GGA-PBE gives a Mg-on-Ti substitution (site 3 of 3) in rhombohedral titanium nickel oxide Ti3NiO6 (#146) (site fraction 1/12) (remark: doubtful) a theoretical widest gap near the Fermi level of 0.668 eV.

r2SCAN+D3(BJ) gives a neutral Se vacancy in Al2SeS (P-6m2) (32-atom cell) a theoretical widest gap near the Fermi level of 1.020 eV and a theoretical gap between filled and empty levels of 1.020 eV.

r²SCAN gives the (101) face of tetragonal europium iron arsenide EuFe2As2 (#139) (film 11.0 angstroms in thickness) a magnetic moment of 2.29 μB/atom.

GGA-PBEsol gives the (001) face of aurostibite (AuSb2) (film 6.8 angstroms in thickness) (remark: doubtful: the cells may differ in a second way, such as a distortion that only some of them made, so their differences needn't come from the stated change) a density of states within about 0.2 eV of the Fermi level of 0.658 states/eV per atom.

GGA-PBEsol gives a N-on-O substitution in rhombohedral indium aluminum oxide InAlO3 (#148) (site fraction 1/24) a theoretical gap between filled and empty levels of 0.616 eV.

Measurements on AlN (P63mc) find an electron affinity of 1.9 eV. r²SCAN predicts that the (110) face of 3C-AlN (film 6.2 angstroms in thickness) has an electron affinity of 3.01 eV.

PET-OMat-S (machine-learned potential) predicts that the (010) face of orthorhombic intermetallic MgAl2 (#65) (film 12.6 angstroms in thickness) has a surface energy of 0.70 J/m2.

GGA-PBEsol predicts that the (010) surface of CoPdAs (Pnma) (7.4 Å film) (remark: doubtful: it includes the strain energy of another functional's geometry) has a surface energy of 1.68 J/m2.

PET-MAD-S 1.6+D3(BJ) (machine-learned potential) gives Cs7KF8 (Fm-3m) a volume of 25.8 Å³/atom.

DFT-LDA predicts that a neutral Y vacancy (3-fold site) in Sr2Y2CP2 (P-6m2) (28-atom cell) has a density of states within about 0.4 eV of the Fermi level of 0.417 states/eV per atom.

WC gives trigonal tantalum molybdenum nitride TaMoN2 (#164) a density of states within about 0.4 eV of the Fermi level of 0.357 states/eV per atom.

Experimentally, LiCl (Fm-3m) has a volume of 17.00 Å³/atom (diffraction). GGA-PBEsol gives rocksalt LiCl a volume of 16.2 Å³/atom.

PET-OMat-S+D3(BJ) (machine-learned potential) predicts that InGa2Se3 (Cm) has a lowest optical phonon at the zone centre (negative if imaginary) of 37.47 cm⁻¹.

HSE gives the (100) surface of InGa4As5 (I-4) (4.6 Å film) an electron affinity of 4.02 eV.

MACE-MPA-0 (machine-learned potential) predicts that the (001) surface of IrO2 (P42/mnm) (6.3 Å film) has a surface energy of 2.04 J/m2.

WC gives Hg substituting for Ag (9-fold site) in RbAg4In6 (P-6m2) (25% Hg) a density of states within about 0.4 eV of the Fermi level of 0.355 states/eV per atom.

PBEsol+D3(BJ) predicts that monoclinic indium gallium aluminum nitride In3Ga2AlN6 (#8) (remark: doubtful: it includes the strain energy of another functional's geometry) has an energy of mixing from Ga5AlN6 and In5AlN6 in the P31m structure of -0.115 meV/atom.

PET-OMat-S (machine-learned potential) predicts that orthorhombic intermetallic CuSn4 (#68) has a bulk modulus of 45 GPa.

GGA-PBE predicts that the (100) face of monoclinic Nb2CN (#12) (film 20.0 angstroms in thickness) has a work function of 3.45 eV.

WC predicts that L10 PdAu (#123) has a Drude plasma energy (mean over directions) of 6.194 eV, a Drude plasma energy (in the basal plane) of 6.369 eV, a Drude plasma energy (along c) of 5.830 eV, a resistivity times mean free path, ρλ (mean over directions) of 9.673 10⁻¹⁶ Ω m², a resistivity times mean free path, ρλ (in the basal plane) of 8.668 10⁻¹⁶ Ω m² and a resistivity times mean free path, ρλ (along c) of 12.60 10⁻¹⁶ Ω m².

GGA-PBEsol predicts that eta2-AlCu (#12) has a shortest distance between two atoms of 2.373 Å.

PET-OMAD-S (machine-learned potential) predicts that the (110) surface of Ti2NbN3 (I4/mmm) (6.4 Å film) has a surface energy of 1.13 J/m2.

vdW-DF-cx gives a Co-on-Cu substitution (8-fold site) in tetragonal intermetallic BaCu3Ga4 (#123) (8.33% Co-doped) a density of states within about 0.4 eV of the Fermi level of 0.457 states/eV per atom.

GGA-PBE gives TiIrSi2 (Pmc21) a lattice constant a of 3.861 Å, a lattice constant b of 4.671 Å, a lattice constant c of 6.364 Å, a density of 8.573 g/cm³, a mean distance to the nearest neighbour of 2.408 Å and a shortest distance between two atoms of 2.403 Å.

r2SCAN+SOC gives a (010) thin film of LaPt2GeSi (approximately 11 Å in thickness, {100}-oriented with respect to the parent tetragonal axes) a theoretical band gap of 0.00 eV.

GGA-PBEsol predicts that trigonal lead hafnium titanium oxide Pb3Hf2TiO9 (#156) has a volume of 13.4 Å³/atom.

As measured, LaMn2Si2 (I4/mmm) has a saturation moment per atom of 0.616 μB (ThCr2Si2 type, powder, 4.2 K, at 20 kOe, Faraday method). GGA-PBE gives tetragonal lanthanum manganese silicide LaMn2Si2 (#139) a magnetic moment of 0.71 μB/atom.

GGA-PBE gives a neutral Hf monovacancy in rhombohedral ordered Hf0.5Zr0.5C (#166) (supercell of 28 atoms) a density of states within about 0.4 eV of the Fermi level of 0.301 states/eV per atom.

GGA-PBE gives the (010) face of orthorhombic ordered Zr0.5Ti0.5Ge (#38) (film 5.8 angstroms in thickness) a mean distance to the nearest neighbour of 2.693 Å, a distance between the film's outermost nuclei of 4.219 Å and a shortest distance between two atoms of 2.617 Å.

GGA-PBEsol predicts that V substituting for Mo in a sheet of MoSe2 (25% V) has a work function of 5.41 eV.

PBE+D3(BJ) gives the (11-20) face of trigonal ordered Ge0.5SiSn0.5C (#156) (film 7.0 angstroms in thickness) an ionization potential of 4.46 eV.

GGA-PBE predicts that a (110) thin film of intermetallic LiAl (thickness ≈ 11 Å) has a work function of 4.04 eV.